| crystal | symmetry | measured | functional | remark | result |
|---|---|---|---|---|---|
| Eu3 La4 Rh4 Te5 | No. 166 | - | DFT-PBE | - | maximum local moment m_max 6.81 Bohr magnetons; saturation magnetisation μ_0M_s 0.51 T; magnitude of the spin polarisation P at the Fermi energy 84 %; energetic preference for ferromagnetism over the lowest-lying alternative ordering 7 meV per magnetic atom |
| manganese(I) chloride (MnCl) | No. 166 | - | r2SCANh | - | maximum local moment m_max 4.34 Bohr magnetons; saturation magnetisation μ_0M_s 0.00 T; energetic preference for ferromagnetism over the lowest-lying alternative ordering -324 meV per magnetic atom |
| Heusler UPd₂Pb | - | - | DFT-PBE | - | maximum local moment m_max 2.08 Bohr magnetons; saturation magnetisation μ_0M_s 0.00 T; magnitude of the spin polarisation P at the Fermi energy 0.0 %; energetic preference for ferromagnetism over the lowest-lying alternative ordering -63 meV per magnetic atom |
| thiospinel MnSc₂S₄ | - | ordered moment 5.27 μB (cubic spinel, single crystal, for Mn, 1.38 K, single-crystal neutron diffraction refinement) | DFT-r2SCAN | - | maximum local moment m_max 4.22 Bohr magnetons; saturation magnetisation μ_0M_s 0.00 T; energetic preference for ferromagnetism over the lowest-lying alternative ordering -7 meV per magnetic atom |
| Al3 Fe1 Si2 Zr3 | No. 189 | - | DFT-r2SCAN | - | maximum local moment m_max 1.36 Bohr magnetons; saturation magnetisation μ_0M_s 0.00 T; magnitude of the spin polarisation P at the Fermi energy 0.0 %; energetic preference for ferromagnetism over the lowest-lying alternative ordering -22 meV per magnetic atom |
| Br2 Cl1 Mo1 | No. 36 | - | r2SCAN+rVV10 | - | maximum local moment m_max 1.66 Bohr magnetons; saturation magnetisation μ_0M_s 0.00 T; energetic preference for ferromagnetism over the lowest-lying alternative ordering -218 meV per magnetic atom |
| iron mononitride (FeN) | No. 225 | - | DFT-r2SCAN | - | maximum local moment m_max 3.58 Bohr magnetons; saturation magnetisation μ_0M_s 0.00 T; magnitude of the spin polarisation P at the Fermi energy 0.0 %; energetic preference for ferromagnetism over the lowest-lying alternative ordering -62.3 meV per magnetic atom |
| copper manganite (CuMn₂O₄) | No. 74 | - | r2SCAN+U | - | maximum local moment m_max 3.49 Bohr magnetons; magnitude of the spin polarisation P at the Fermi energy 100 % |
| Ag2 Cs4 F11 | No. 99 | - | DFT-r2SCAN | the magnetic order is undecided | maximum local moment m_max 0.43 Bohr magnetons; saturation magnetisation μ_0M_s 0.03 T; energetic preference for ferromagnetism over the lowest-lying alternative ordering 0.0 meV per magnetic atom |
| cubic perovskite potassium trifluoromanganate | - | ordered moment 5.1 μB (perovskite, for Mn, neutron diffraction) | DFT-r2SCAN | - | maximum local moment m_max 4.19 Bohr magnetons; saturation magnetisation μ_0M_s 0.00 T; energetic preference for ferromagnetism over the lowest-lying alternative ordering -52 meV per magnetic atom |
| ThMn12-type ZrFe12 | I4/mmm | - | DFT-r2SCAN | - | maximum local moment m_max 2.88 Bohr magnetons; saturation magnetisation μ_0M_s 2.10 T; magnitude of the spin polarisation P at the Fermi energy 41 %; energetic preference for ferromagnetism over the lowest-lying alternative ordering 202 meV per magnetic atom |
| Fe1 Li2 O3 | No. 14 | - | r2SCAN+U | - | maximum local moment m_max 3.30 Bohr magnetons; saturation magnetisation μ_0M_s 0.00 T; energetic preference for ferromagnetism over the lowest-lying alternative ordering -38 meV per magnetic atom |